PBE0@PBE gives Cd1 S2 Te2 Zn3 [#38] (Ima2 ordered phase) a computed energy band gap of 2.14 eV.
HSE06@PBE predicts that sinoite (disilicon dinitride oxide) (+2.4% uniaxial strain parallel to [100]) has a computed energy band gap of 6.36 eV.
PBE0 gives a sheet of MgCdCl4 a computed smallest direct gap of 6.545 eV.
PET-OMAD-S (machine-learned potential) gives C1 Hf1 N1 Zr1 [#8] a cell volume per atom of 12.0 Å³/atom.
MACE-MPA-0+D3(BJ) (machine-learned potential) gives AlBNAs [P-6m2] (remark: doubtful: it relaxed to a cell whose proportions differ from the given one's by over 8%) a G_VRH of 41.88 GPa, a Young's modulus (Voigt–Reuss–Hill average) of 114.0 GPa, an elastic modulus C11 of 364.1 GPa, an elastic modulus C12 of 189.0 GPa, an elastic modulus C13 of 72.86 GPa and an elastic modulus C33 of 111.7 GPa.
DFT (PBE) predicts that ordered Hf0.25Zr0.75Se2 [#166] (P = 7.5 GPa) has a cell volume per atom of 22.1 Å³/atom.
PBE+D3(BJ) gives Zn4S3O [Cm] (-1.2% biaxial strain in the (010) plane) a computed energy band gap of 0.83 eV.
vdW-DF-cx predicts that NbVC [P3m1] (+4.5% biaxial strain in the (11-20) plane, other dimensions held) has a D(E) averaged from about 0.2 eV below to about 0.2 eV above EF of 0.557 states/eV per atom, a strain energy per atom of 76.34 meV atom⁻¹ and a mean biaxial stress (tension positive) of 19.62 GPa.
Experimentally, Ti (P63/mmc) has a volume of 17.64 Å³/atom (diffraction). MACE-MPA-0 (machine-learned potential) gives fcc titanium a cell volume per atom of 17.4 Å³/atom.
DFT (PBEsol) gives Mg2 O3 Zn1 [#164] a cell volume per atom of 11.1 Å³/atom.
PET-OMat-S (machine-learned potential) predicts that a sheet of TaS2 has an average in-plane Young's modulus Y2D of 85.70 N/m.
DFT (r2SCAN) predicts that Al1 C2 Cd1 Hf4 [#187] has a D(E) averaged from about 0.2 eV below to about 0.2 eV above EF of 0.384 states/eV per atom.
DFT (PBE) predicts that Al1 Ga1 O3 [#161] (+1.2% (0001) biaxial strain) has an electron effective mass m* of 0.30 m_e.
DFT (PBEsol) gives K3TaNb2O9 [Amm2] (+4.5% biaxial strain in the (100) plane) a strain energy per atom of 27.33 meV atom⁻¹ and a mean biaxial stress (tension positive) of 6.100 GPa.
DFT (PBE) gives VNb2N3 [P-62m] a cell volume per atom of 10.1 Å³/atom.
GLLB-SC gives ordered Cd0.5Zn0.5S [#186] (-1% (10-10) biaxial strain) an electron effective mass m* of 0.19 m_e.